Simulation summary

| crystal | lab value | functional | result |
|---|---|---|---|
| antifluorite Na2O | volume = 14.25 Å³/atom (diffraction) | LDA | volume 13.3 Å^3/atom |
| zinc-blende OZn | OZn (P63mc): thermal conductivity = 54 W/(m K) (300 K, handbook value) | PET-OMat-S (machine-learned potential) | Tr(κ_L)/3 at 300 K 55.08 W m-1 K-1; isotropic average of the lattice thermal conductivity tensor at 300 K in the absence of isotopic disorder 60.84 W m-1 K-1 |